First-principles data

With DFT (LDA), we obtain for In10AlGaN12 (space group I-42m) (remark: doubtful: it includes the strain energy of another functional's geometry) an energy of formation of -0.3 eV/atom. With PET-MAD-S 1.6+D3(BJ) (machine-learned potential), we obtain for a sheet of Mo₂SSe₃ (space group P2/m) (1L nanosheet) a cleavage energy of 0.4 J/m2. With DFT-PBE, we obtain for SnTiBa₂O₆ (space group Fm-3m) a density of 6.427 g/cm³, a mean distance to the nearest neighbour of 2.193 Å, a lattice constant a of 8.219 Å and a mean distance from Ba to its 12 nearest neighbours of 2.906 Å. Calculations on CuCo₄(001) (space group Immm) (film 18.2 angstroms in thickness) with DFT (LDA) yield a density of states within about 0.2 eV of the Fermi level of 1.022 states/eV per atom, a spin polarisation near the Fermi level of -70.64 % and a largest spin moment on one atom of 1.792 μB. With MACE-MPA-0 (machine-learned potential), we obtain for the (010) surface of PdNiSi2 (space group P21/m) (6.8 Å film) a surface energy of 1.6 J/m2. With DFT-PBEsol, we obtain for the (100) surface of HfTiO4 (space group C2/m) (5.1 Å film) (remark: doubtful: it includes the strain energy of another functional's geometry) a surface energy of 1.1 J/m2. Calculations on monoclinic gallium sesquioxide with HSE06@PBE yield a theoretical band gap of 3.7 eV. When it is measured, the band gap is 4.85 eV (beta, monoclinic). With DFT-PBE, we obtain for CuAu₃ (space group P4/mmm) (+1.5% biaxial strain in the (001) plane) a density of states within about 0.4 eV of the Fermi level of 0.286 states/eV per atom. With MACE-MPA-0 (machine-learned potential), we obtain for Mg₃F₂Br₄(100) (space group I4/mmm) (film 11.8 angstroms in thickness) a surface energy of 0.1 J/m2. Calculations on Al₃GaPBi₂Sb (space group Cm) with PET-MAD-S 1.6 (machine-learned potential) yield a transverse speed of sound in a polycrystal of 2.386 km/s and an elastic Debye temperature of 259.6 K. Calculations on a neutral Ta vacancy (site 2 of 3) in SrTaNO2 (space group C2/m) (40-atom cell, from the pure elements) with DFT-r2SCAN (remark: doubtful: it includes the strain energy of another functional's geometry) yield a defect formation energy of 15.2 eV. With DFT-r2SCAN, we obtain for Cd₂EuAs₂(0001) (space group P-3m1) (film 21.3 angstroms in thickness) a largest spin moment on one atom of 6.835 μB. With optB88-vdW, we obtain for a neutral As interstitial in Ca2AsH (space group P4/mmm) (32-atom cell) (remark: doubtful: the moment doesn't fit the electron count, so bands are partly filled on this k-mesh) a net spin moment of the cell of 0.622 μB and a largest spin moment on one atom of 0.182 μB. Calculations on SnSi₃C₄ (space group P-43m) with DFT-PBE yield a mean electron mass of 0.57 m_e. Calculations on a sheet of boron antimonide (BSb) (space group Fmm2) (3L) with DFT-HSE06 (remark: doubtful: the cells may differ in a second way, such as a distortion that only some of them made, so their differences needn't come from the stated change) yield an electron affinity of 4.6 eV. With PET-MAD-S 1.6 (machine-learned potential), we obtain for TaW(100) (space group Cmmm) (film 12.8 angstroms in thickness) a surface energy of 3.5 J/m2.